First-principles data

According to DFT (PBEsol), Pb2MgS2Se [P3m1] has an electron effective mass of 0.25 m_e.

At the r2SCAN+SOC level, the (1 1 0) surface of InFe2Ti [P4/mmm] (6.4 Å thick) (remark: doubtful) shows a work function φ of 4.5 eV.

According to r2SCAN+D3(BJ)-ATM, a two-dimensional (2D) nanosheet of GeSbTe3 [R-3] (1L nanosheet) has an ionisation energy of 5.1 eV.

At the PET-OMAD-S+D3(BJ) (machine-learned potential) level, AuAgIn2Te4 [Fmm2] shows a cell volume per atom of 32 Å3/atom.

At the PET-OMat-S (machine-learned potential) level, Mn5VNb4 [P4/mmm] shows a cell volume per atom of 14 Å3/atom.

According to PET-OMat-S (machine-learned potential), PdCo3Fe4 [I41/amd] has a B_0 of 169 GPa.

At the EAM (force field) level, Ni2Ta5Ti [P-4m2] shows a B_0 of 130 GPa.

According to HSE06 hybrid DFT, the (11-20) surface of AlNbZrC [P-6m2] (4.8 Å thick) (remark: doubtful: it includes the strain energy of another functional's geometry) has a surface formation energy of 2.4 J/m^2.

According to r2SCAN meta-GGA, the (010) surface of K2Ag2GeSe4 [Fddd] (6.8 Å film) has an EA of 3.1 eV.

According to r2SCAN meta-GGA, KI [Fm-3m] has a cell volume per atom of 45 Å3/atom. When it is measured, the volume is 43.78 Å³/atom (diffraction).

According to TASK, the (0 0 1) surface of barite-type TlO4Cl (11.2 Å thick) has an EA of 0.9 eV.

At the DD-PBE0 level, GaPOS3 [P1] shows a calculated widest gap in the density of states around E_F of 4.757 eV and a calculated energy separation between the highest filled and lowest empty states of 4.757 eV.

According to r2SCAN meta-GGA, neutral v_Ga (14-fold site) in Ga8Ni4Ca [C2/m] (supercell of 26 atoms) has a mean outward NN displacement Δr around the defect of -0.028 Å and a maximum displacement of a host atom from its unrelaxed position of 0.229 Å.

According to r2SCAN meta-GGA, the (1 1 0) surface of ordered MgZr0.5Ti0.5 [P4mm] (8.4 Å thick) has a work function φ of 3.5 eV.

According to r2SCAN meta-GGA, F_O (next to 3 Sc and 1 Zn) in GaZnScO4 [R3m] (1-in-16 replacement) has a substitutional energy of 0.9 eV.

At the r2SCAN+SOC level, the (10-10) surface of TiNbGe [P-62m] (11.9 Å film) (remark: doubtful: it includes the strain energy of another functional's geometry) shows a surface formation energy of 2.4 J/m^2.

At the DFT (PBEsol) level, neutral B_i in Sc8Te [P-62m] (supercell of 27 atoms) shows a density of electronic states g(E) within roughly 0.4 eV on either side of the Fermi level of 1.169 states/eV per atom.

At the r2SCAN meta-GGA level, neutral Mg_i in Al9Mg5 [R-3m] (supercell of 56 atoms) shows a maximum displacement of a host atom from its unrelaxed position of 1.272 Å.

At the r2SCAN meta-GGA level, the (11-20) surface of Zn3Be2Se5 [R3m] (3.8 Å thick) shows an ionisation energy of 6.3 eV.

According to MACE-MPA-0 (machine-learned potential), LiGaPb2O6 [P-31m] (remark: without LO-TO splitting) has a highest-frequency Γ mode without LO–TO splitting of 587 cm-1.

According to r2SCAN meta-GGA, the (0 1 0) surface of IrSbS [Pca21] (18.1 Å thick) has an EA of 4.5 eV.

At the HSE06 hybrid DFT level, neutral v_Ga in AlGa2Pd4Ca [R-3m] (32-atom supercell, referenced to the pure elements) (remark: doubtful: it includes the strain energy of another functional's geometry) shows a formation energy E_f of 2.1 eV.

At the r2SCAN meta-GGA level, a two-dimensional (2D) nanosheet of Ag2TeI6 [P-31m] (2-layer-thick film) shows an EA of 4.3 eV.

According to r2SCAN meta-GGA, Pb_Sb (site 1 of 2) in Ca8Sb5Te [I-4] (1-in-10 replacement) has a substitutional energy of 1.6 eV.

According to r2SCAN meta-GGA, the (10-11) surface of Fe3Ga2 [R-3m] (16.7 Å film) has an average nearest-neighbor distance of 2.467 Å, a film thickness (nucleus to nucleus) of 16.45 Å and a smallest interatomic separation of 2.383 Å.

According to PET-OMAD-S (machine-learned potential), neutral v_Te (6-fold site) in BiSb2Te4 [R-3m] (28-atom supercell, referenced to the pure elements) (remark: doubtful: it includes the strain energy of another functional's geometry) has a formation energy E_f of 0.6 eV.

According to HSE06 hybrid DFT, neutral Fe_Al in AlFeSi [I4mm] (supercell of 27 atoms) has a density of electronic states g(E) within roughly 0.4 eV on either side of the Fermi level of 0.127 states/eV per atom, a DOS spin polarization near E_F of 6.55 %, a net magnetic moment of the simulation cell (spin only) of 10 μ_B and a largest local spin magnetic moment μ_spin of 2.402 μ_B.

According to DFT-LDA, the (1 1 0) surface of Na2KP [Fm-3m] (5.1 Å thick) has an EA of 1.5 eV.

According to r2SCAN meta-GGA, neutral Se_Ge in Cs2GeSe4 [P-1] (supercell of 28 atoms) has a mean outward NN displacement Δr around the defect of 0.188 Å and a maximum displacement of a host atom from its unrelaxed position of 0.445 Å.

At the HSE06 hybrid DFT level, neutral P_i in Ni3RuY2P4 [P-4m2] (supercell of 30 atoms) shows a density of electronic states g(E) within roughly 0.4 eV on either side of the Fermi level of 0.303 states/eV per atom.

At the DFT (PBEsol) level, the (0 1 0) surface of Al3As2Sb [Pmn21] (12.4 Å thick) shows an ionisation energy of 5.0 eV.

According to HSE06 hybrid DFT, Ag substituting for Ti in orthorhombic LaTiO3 [Pnma] (1 in 8) has a density of electronic states g(E) within roughly 0.4 eV on either side of the Fermi level of 0.221 states/eV per atom.